Computed values

HSE12 run on Na2KAsO4 in I-42m, No. 121 finished: calculated VBM–CBM gap = 6.02 eV
PBEsol run on Pd4Gd2SiGe3 in Amm2, No. 38 finished: calculated VBM–CBM gap = 0.00 eV
PBEsol run on ZnNiPtHf in I-4m2, No. 119, (100) slab, 5.9 Å slab finished: calculated VBM–CBM gap = 0.00 eV
optB88-vdW run on AlMo2Ti3 in P4/mmm, No. 123, (110) slab, 9.1 Å slab finished: calculated VBM–CBM gap = 0.00 eV
rev-vdW-DF2 run on orthorhombic GaAgSe2 finished: calculated VBM–CBM gap = 0.38 eV [lab value: GaAgSe2 (Pna21): band gap 1.83 eV (nanostructure, UV-vis absorption edge extrapolation)]
HSE06 run on InAg2Se2S in Cc, No. 9, (010) slab, 12.5 Å slab finished: calculated VBM–CBM gap = 0.00 eV
PBE0@PBE run on 6H-PbI2, 2D sheet, 1-layer-thick film finished: calculated VBM–CBM gap = 3.97 eV [lab value: PbI2 (R-3m): band gap 2.98 eV (film, 1 layer, scanning tunnelling spectroscopy)]
PBEsol run on AlZn3 in P4/mmm, No. 123 finished: calculated VBM–CBM gap = 0.00 eV
LDA run on GaSiO3 in P-31m, No. 162 finished: calculated VBM–CBM gap = 3.79 eV
r2SCAN run on beta-B2O3, (010) slab, 4.6 Å slab finished: calculated VBM–CBM gap = 7.17 eV [lab value: bulk B2O3 (amorphous): optical gap 7.2 eV (UV absorption edge)]
HSE06 run on Al2GeTe in I-42d, No. 122 finished: calculated VBM–CBM gap = 1.65 eV
HSE06 run on Ni3PdPtFe5 in Amm2, No. 38, (010) slab, 5.4 Å slab finished: calculated VBM–CBM gap = 0.00 eV
HSE06 run on Pt4CuGa in C2/m, (100) surface, 11.0 Å film finished: calculated VBM–CBM gap = 0.00 eV
DD-RSH-CAM run on Y2Sr2O5 in C2/m, No. 12 finished: calculated VBM–CBM gap = 6.14 eV
r2SCAN run on Co3Fe2, slab model of the (0001) surface, approximately 8 Å thick, {111} in cubic notation finished: calculated VBM–CBM gap = 0.00 eV
HSEsol run on Mo3Nb2Ta in Amm2, No. 38, (010) slab, 9.6 Å slab finished: calculated VBM–CBM gap = 0.00 eV
r2SCAN run on BaPtSn3 in Fmm2 finished: calculated VBM–CBM gap = 0.00 eV
r2SCAN+SOC run on Sc3SeS2 in Immm, No. 71, (001) slab, 5.6 Å slab finished: calculated VBM–CBM gap = 0.00 eV
HSE06 run on AlAu5Pd6 in Immm, No. 71 finished: calculated VBM–CBM gap = 0.00 eV
r2SCAN+rVV10 run on C14N2H6SeS in P1, No. 1 finished: calculated VBM–CBM gap = 1.59 eV
HSE06 run on CaPt2In in P63/mmc finished: calculated VBM–CBM gap = 0.00 eV
TM run on NiRu4Si5 in C2/m, No. 12, (100) slab, 11.7 Å slab finished: calculated VBM–CBM gap = 0.00 eV
rev-vdW-DF2 run on Sn3ZrS8 in Cm, No. 8 finished: calculated VBM–CBM gap = 0.93 eV
rVV10 run on AcFBrI in R3m, sheet, 3 layers finished: calculated VBM–CBM gap = 3.23 eV